First-principles data

Compound, Symmetry, Case, Theory, Remark, Result, experiment
ZrTi2SeTe5, P3m1, -, r2SCAN+D3(BJ), -, density of states within about 0.2 eV of the Fermi level 0.376 states/eV per atom, -
C30H12O4, P-1, -, HSE06+D3(BJ), doubtful, hole mass (harmonic mean over directions) 1.874 m_e, -
TlC4O2F2, P-1, -, DFT (PBEsol), doubtful, hole mass (harmonic mean over directions) 2.873 m_e, -
ZnBiPTe, R-3m, +1% biaxial strain in the (0001) plane, HSE06+D3, -, computed smallest direct gap 0.937 eV, -
Mo, Im-3m, -0.75% biaxial strain in the (111) plane, r2SCAN-L, -, computed band gap 0.0 eV, "unstrained Mo (Im-3m): band gap = 0 eV (a metal, no gap)"
Ni2PdPt2Fe5, P4/mmm, +2.4% biaxial strain in the (100) plane, r2SCAN meta-GGA, -, density of states within about 0.2 eV of the Fermi level 0.643 states/eV per atom; spin polarisation near the Fermi level -55.77 %; largest spin moment on one atom 3.148 μB, -
Fe5Co2, C2/m, +1.5% uniaxial strain along [010], DFT (PBEsol), -, "density of states within about 0.2 eV of the Fermi level 0.684 states/eV per atom; spin polarisation near the Fermi level -16.98 %; largest spin moment on one atom 2.542 μB; energy relative to the unstrained cell 1.412 meV/atom; uniaxial stress, positive in tension 2.869 GPa", -
Mn2Pt3Au3, Pmmm, -, HSE06 hybrid DFT, -, lowest optical phonon at the zone centre (negative if imaginary) 69.97 cm⁻¹, -
PbMnC2O6, R-3m, -, r2SCAN meta-GGA, doubtful, hole mass (harmonic mean over directions) 1.665 m_e, -
beta-MgMoO4, C2/m, -0.75% biaxial strain in the (001) plane, HSE06 hybrid DFT, -, volume 13 Å³ per atom, "unstrained MgMoO4 (C2/m): volume = 13.23 Å³/atom (293 K, diffraction)"
RbNaCu2H4, F-43m, -, DFT (PBEsol), -, volume 13 Å³ per atom, -
ScBN2, R3m, -, DFT (PBEsol), -, mean electron mass 1.27 electron masses, -
Al4Fe5Ge, P4/mmm, -, LDA+SOC, -, "density of states within about 0.2 eV of the Fermi level 1.056 states/eV per atom; largest spin moment on one atom 0.700 μB; largest orbital moment on one atom, in size 0.038 μB", -
CaO2, C2/c, -, GW (G₀W₀@PBE), -, computed smallest direct gap 6.123 eV, -
InPtZr, P-62m, -, MACE-MPA-0 (machine-learned potential), -, volume 20 Å³ per atom, -
PbCoGdSi2, Aem2, -, PET-OMat-S (machine-learned potential), -, volume 19 Å³ per atom, -
AlRuSr2O6, Fm-3m, -1% biaxial strain in the (001) plane, HSE06 hybrid DFT, not the ground state, volume 11 Å³ per atom, -
AgNaF3, Pm-3m, -, DFT (PBEsol), -, volume 16 Å³ per atom, -
Co2RhSc3, I4/mmm, I4/mmm order with 56% unlike pairs, rMS-RPBEl, doubtful: it includes the strain energy of another functional's geometry, energy of formation -0.5 eV per atom, -
MgLi2SiS4, I-4, +1% biaxial strain in the (001) plane, HSE06 hybrid DFT, -, mean electron mass 0.48 electron masses, -
RhAuS2, P2/c, -, PET-OMat-S (machine-learned potential), -, volume 19 Å³ per atom, -
AlPtFe2C, P4/mmm, -, DFT-LDA, doubtful, lowest optical phonon at the zone centre (negative if imaginary) 60.19 cm⁻¹, -
Ni7Fe5, Cmmm, -, r2SCAN meta-GGA, -, bulk modulus 198 GPa, -
C14H10N4S4, C2/m, -, r2SCAN+D3(BJ), -, volume 11 Å³ per atom, -
BiGaSO6, P312, -, r2SCAN meta-GGA, doubtful: two programs disagree under PBEsol, energy of formation -1.3 eV per atom, -
Ca4Se3, R-3m, -, r2SCAN+D3(BJ), -, energy of formation -2.0 eV per atom, -
ZnSnS3, R-3, -, HSE06 hybrid DFT, -, energy of formation -0.5 eV per atom, -
GaB3N4, Imm2, at 2 GPa, HSE06@PBE, -, computed band gap 2.7 eV, -
AgMgPS2O2, C2, -, DFT (PBEsol), doubtful, hole mass (harmonic mean over directions) 1.504 m_e, -
Ag3Rb2CsAs2, R-3m, -3% biaxial strain in the (0001) plane, HSE06 hybrid DFT, -, "computed smallest direct gap 1.872 eV; energy relative to the unstrained cell 6.312 meV/atom; mean in-plane stress, positive in tension -1.104 GPa", -
Cd3MgS2Te2, Pmm2, -, HSE06 hybrid DFT, -, computed band gap 1.8 eV, -
AlPt2Mg, P4/mmm, +1% uniaxial strain along [001], r2SCAN meta-GGA, -, "density of states within about 0.2 eV of the Fermi level 0.253 states/eV per atom; mean Fermi velocity 8.254 10⁵ m/s; energy relative to the unstrained cell 0.593 meV/atom; uniaxial stress, positive in tension 1.390 GPa", -